Calculated properties

magnesium scandium oxide MgSc3O [Pm-3m] by r2SCAN+rVV10 => mean density of states in a window of roughly ±0.2 eV centred on E_F 0.513 states/eV per atom
cesium magnesium arsenide CsMgAs [P4/nmm] by PET-OMAD-S (machine-learned potential) => average volume per atom 30.0 Å^3/atom
SiC [Cmmm], at 9 GPa by r2SCAN+D3(BJ) (remark: doubtful: the k-mesh, or the interpolation on it, may be too coarse; without LO-TO splitting) => ω_max(Γ) 1475 cm⁻¹ [expt.: SiC (3C (zinc blende), F-43m) at ambient pressure: highest zone-centre phonon 797.5 cm⁻¹ (292 K, FTIR reflectance)]
Ca2AlNbO6 [I4/m] by PBEsol (remark: doubtful) => hole effective mass (harmonic mean over directions) 1.885 m0
Li2CuPS4 [I-4] by PBEsol => lowest ω_opt(Γ) (< 0 if imaginary) 81.83 cm⁻¹, mean high-frequency relative permittivity 5.874, n_∞ (orientational average) 2.424, double refraction (n_e − n_o) 0.156
WMoPt4 [P4/mmm], +2.4% uniaxial strain along [001], other dimensions held by PBEsol+SOC => mean density of states in a window of roughly ±0.2 eV centred on E_F 0.681 states/eV per atom
In2Ga2NAs3 [Cm] by r2SCAN-L (remark: doubtful: it includes the strain energy of another functional's geometry) => formation enthalpy -0.24 eV per atom
chalcopyrite AgAlSe2 [I-42d] by r2SCAN+D3(BJ) (remark: doubtful: it includes the strain energy of another functional's geometry) => formation enthalpy -0.71 eV per atom
V3Cr2W7 intermetallic [Immm] by SevenNet-0 (machine-learned potential) => bulk modulus B 269 GPa
Hg5S4Se [R3m] by MACE-MPA-0 (machine-learned potential) => lowest ω_opt(Γ) (< 0 if imaginary) 17.65 cm⁻¹
In5GaAs2P4 [C2] by r²SCAN => calculated density 4.954 g/cm³, mean nearest-neighbor separation 2.494 Å, cell parameter a 13.16 Å, lattice constant b 5.900 Å, c lattice constant 8.349 Å, cell angle beta (conventional cell) 108.4 degrees
VCo [Pm-3m], on the lattice of VRu by PBEsol (remark: without LO-TO splitting) => ω_max(Γ) 145 cm⁻¹
Y4AsN3 [Pm-3m] by HSE06 => average volume per atom 17.4 Å^3/atom
ordered Zn0.4Cd0.6S0.2Se0.8 [Imm2] by PBEsol => average volume per atom 25.0 Å^3/atom
hafnium indium platinum nitride Hf4InPtN2 [P-6m2] by PET-OMat-S (machine-learned potential) => C44 87.84 GPa, VRH Poisson's ratio 0.292, isotropic aggregate V_P 4.402 km/s, shear sound speed (polycrystalline) 2.384 km/s, Debye temperature derived from elastic moduli 313.4 K
Si [Pbam] by Tersoff (force field) => average volume per atom 21.0 Å^3/atom [expt.: Si (Fd-3m): volume 20.02 Å³/atom (298 K, diffraction)]
LaNiCuZn [R3m] by r²SCAN => calculated density 7.271 g/cm³, mean nearest-neighbor separation 2.562 Å, cell parameter a 4.228 Å, c lattice constant 14.45 Å, ⟨d_NN⟩ (La site, 14-fold coordination) 3.222 Å
Li2Ga intermetallic [Cmcm] by SevenNet-0 (machine-learned potential) => average volume per atom 15.5 Å^3/atom [expt.: volume 15.83 Å³/atom (diffraction)]
baddeleyite-type NbNO by OFR2 => average volume per atom 10.6 Å^3/atom [expt.: volume 10.65 Å³/atom (diffraction)]
NaMnCl3 (sodium manganese trichloride) [R-3], under biaxial strain of -3% in the (11-20) plane by SevenNet-l3i5 (machine-learned potential) (remark: without LO-TO splitting) => ω_max(Γ) 245 cm⁻¹
Rb4I3BrF4 [Amm2], uniaxial [001] strain of +1% by HSE06 => calculated lowest direct band-gap energy E_dir 2.767 eV
cadmium silver titanium sulfide CdAg2TiS4 [I-4] by PBEsol+DMFT => calculated band gap 1.15 eV
ZrIr2Pd intermetallic [P4/mmm] by HSE06 => bulk modulus B 261 GPa
Y3Sc2InN6 [P4/mmm] by HSE12 => calculated lowest direct band-gap energy E_dir 1.563 eV, G_H 135.9 GPa, Hill Young's modulus E_H 328.4 GPa, C11 377.4 GPa, C12 79.64 GPa, C13 105.7 GPa
InGeGaSe3 [Fmm2] by BEEF-vdW => average volume per atom 24.9 Å^3/atom
LiAgAl2Te2Se2 [C2] by r²SCAN => electron band mass 0.21 m0
Ti3MoCu2 intermetallic [P4/mmm] by PBEsol => average volume per atom 14.5 Å^3/atom
ordered Sn0.25Si0.75O2 [P1] by PBEsol => average distance from Si to its 4 nearest neighbors 1.626 Å
Cu2GeS3 [Imm2] by PET-OMAD-S (machine-learned potential) => G_H 29.48 GPa, Hill Young's modulus E_H 79.04 GPa, VRH Poisson's ratio 0.341, isotropic aggregate V_P 5.166 km/s, shear sound speed (polycrystalline) 2.541 km/s, Debye temperature derived from elastic moduli 324.5 K [expt.: Cu2GeS3 (Cc): Debye temperature 254 K (300 K); Cu2GeS3 (high-temperature cubic, F-43m): longitudinal speed of sound 5.66 km/s (polycrystal, ultrasonic)]
barium copper sulfide Ba2Cu3S5 [Cmmm] by PBEsol => maximum first-shell bond length around sulfur 2.375 Å
NaLuPo2 [R-3m] by PBEsol => average volume per atom 32.1 Å^3/atom
aluminum tungsten nitride AlWN3 [Ama2] by PBEsol (remark: doubtful) => hole effective mass (harmonic mean over directions) 2.728 m0